First-principles data

rhombohedral Mg2TiGeO6 (R3) was studied in revTPSS, where its calculated minimum vertical band gap equals 3.365 eV. Within HSE06, tetragonal LiBiSe2 (P4mm) (remark: doubtful: the step to a band edge, which was taken from another method's bands, may not hold here) is found to have a calculated minimum vertical band gap of 0.682 eV. Within HSE06, double perovskite Ba2ScNbO6 (Fm-3m) is found to have a calculated minimum vertical band gap of 4.223 eV. Within HSE03, monoclinic Zn3Al2SnO8 (Cm) (in the unit cell of Cd3Al2SnO8) is found to have a calculated minimum vertical band gap of 2.695 eV. bulk Janus 3R-MoSSe ((0001) biaxial strain, ε = -1%) was studied in HSE06@PBE, where its calculated minimum vertical band gap equals 2.305 eV. rhombohedral PbSnS2 (R-3m) was studied in PBEsol0 (remark: doubtful: the step to a band edge, which was taken from another method's bands, may not hold here), where its calculated minimum vertical band gap equals 0.817 eV. Within PBE, trigonal In3AlGa2N6 (P31m) is found to have a calculated minimum vertical band gap of 0.683 eV. MgHgSe2 (Pm) (-0.5% biaxial strain in the (001) plane) was studied in HSE06@PBE, where its calculated minimum vertical band gap equals 1.341 eV. tetragonal ordered SrZr0.5Ti0.5O3 (I4/m) was studied in LDA, where its calculated minimum vertical band gap equals 2.699 eV. Within PBE+D3(BJ), rutile SnO2 (P42/mnm) is found to have a calculated minimum vertical band gap of 0.367 eV. As measured, it has a band gap of 3.6 eV (tetragonal). trigonal ordered Hg0.5Zn0.5S (P3m1) (-0.8% uniaxial deformation along [0001]) was studied in PBE, where its calculated minimum vertical band gap equals 0.406 eV. cubic barium metatitanate was studied in GW (G0W0 from PBE), where its calculated minimum vertical band gap equals 3.163 eV. As measured, it has a band gap of 3.41 eV (thermal gap from high-temperature equilibrium conductivity (above 600 C), conductivity minimum vs PO2). HfZrO4 (P4/mmm) (at 8 GPa) was studied in HSE06@PBE, where its calculated minimum vertical band gap equals 5.307 eV. rhombohedral BiAlO3 (R3m) (external pressure of 5 GPa) was studied in HSE06@PBE, where its calculated minimum vertical band gap equals 3.877 eV. cuprite-type Ag2O (Pn-3m) was studied in GW (G0W0 from PBE) (remark: doubtful: the k-mesh, or the interpolation on it, may be too coarse), where its calculated minimum vertical band gap equals 1.097 eV. Experimentally, it has a band gap of 1.4 eV (direct, approximate). Within r2SCAN, rhombohedral ordered Mg0.25Zn0.75O (R3m) is found to have a calculated minimum vertical band gap of 1.481 eV. Experimentally, Mg0.25Zn0.75O (alloy, wurtzite, P63mc) has a band gap of 3.8 eV (film, 300 K, optical absorption). AsTaF8 (Cmmm) (at 1.5 GPa) was studied in r2SCAN+rVV10, where its calculated minimum vertical band gap equals 2.955 eV. monoclinic LiAgCSe3 (Cc) (external pressure of 6 GPa) was studied in PBE+D3(BJ), where its calculated minimum vertical band gap equals 1.204 eV. Within WC, Ga2PAs (P3m1) is found to have a calculated minimum vertical band gap of 0.602 eV. Measurements on GaP0.5As0.5 (alloy, F-43m) find a smallest direct gap of 2.04 eV (polycrystal, 1e+17 carriers per cm³, 300 K, electroreflectance). monoclinic SnSSe (Cc) was studied in GW (G0W0 from PBE), where its calculated minimum vertical band gap equals 2.009 eV. Within rev-vdW-DF2, hexagonal boron nitride (+2.4% uniaxial deformation along [11-20]) is found to have a calculated minimum vertical band gap of 3.439 eV. As measured, BN (hexagonal (h-BN), P63/mmc) has a smallest direct gap of 6.4 eV (film, 300 K, photocurrent spectroscopy). A two-dimensional structure of ordered SnS0.5Se0.5 was studied in HSE03 (remark: doubtful: the k-points may have missed a band edge, or a crossing of bands), where its calculated minimum vertical band gap equals 1.353 eV. Within HSE06@PBE, trigonal ordered CdS0.5Se0.5 (P3m1) is found to have a calculated minimum vertical band gap of 1.612 eV. Within PBE+D3(BJ), InGa3Se3S (P3m1) (+0.5% uniaxial strain along [0001]) is found to have a calculated minimum vertical band gap of 0.831 eV.